1. AgIn3As2Se2 [P-4m2, no. 115]: PET-OMAD-S (machine-learned potential) heat of formation -0.3 eV atom⁻¹
2. CoNi3Al2 [Cm, no. 8]: PET-OMat-S (machine-learned potential) bulk modulus 161 GPa
3. TiAl2 [Cmmm]: hybrid DFT (HSE06) heat of formation -0.5 eV atom⁻¹
4. stannite copper cadmium germanium sulfide: DFT (r2SCAN) V/N 20 Å^3/atom; vs experimental value: Cu2CdGeS4 (Pmn21): volume 19.85 Å³/atom (diffraction)
5. Sr2Sb2O4BrCl [Pm], 1 + 1 superlattice: hybrid DFT (HSE06) V/N 22 Å^3/atom
6. CdRu2P [Cmcm, no. 63]: PET-OMat-S (machine-learned potential) heat of formation -0.3 eV atom⁻¹
7. LuTaN2 [P63/mmc, no. 194]: DFT (r2SCAN) mean density of states in a window of roughly ±0.4 eV centred on EF 0.023 states/eV per atom
8. cobalt(II) selenide, two-dimensional structure: rVV10 electron work function 4.5 eV
9. Ta2MoWN2 [P21/m, no. 11], m/n superlattice, m = 2, n = 2: MS2 mean density of states in a window of roughly ±0.4 eV centred on EF 0.261 states/eV per atom
10. FrZnAs [P-6m2, no. 187]: HSE12s shear modulus (VRH average) 20.52 GPa, VRH Young's modulus 50.49 GPa, c11 81.62 GPa, c12 24.08 GPa, c13 7.29 GPa, c33 52.05 GPa
11. indium(III) nitride [P42/mnm, no. 136]: DFT (r2SCAN) computed VBM–CBM gap 0.1 eV; vs experimental value: InN (P63mc): band gap 0.69 eV
12. Sc2AuTl [P4/mmm]: DFT (PBEsol) V/N 21 Å^3/atom
13. ScInN2 [Cmmm], 1 + 1 superlattice: GAM lowest photon energy hν with α ≥ 10 μm⁻¹ 3.006 eV, optical reflectance for 589 nm light 23.50 %, n at 589 nm 2.882, optical extinction coefficient at a wavelength of 589 nm 0.021, n at 193 nm 1.536, optical extinction coefficient at a wavelength of 193 nm 2.101
14. RbScSeS [Pm], 1 + 1 superlattice: DFT (PBEsol) V/N 25 Å^3/atom
15. LaSmMn2Ga2 [P4mm], 1 + 1 superlattice: DFT (PBEsol) V/N 21 Å^3/atom
16. Ca2LaGeN [P4/mmm, no. 123]: SevenNet-0 (machine-learned potential) heat of formation -0.9 eV atom⁻¹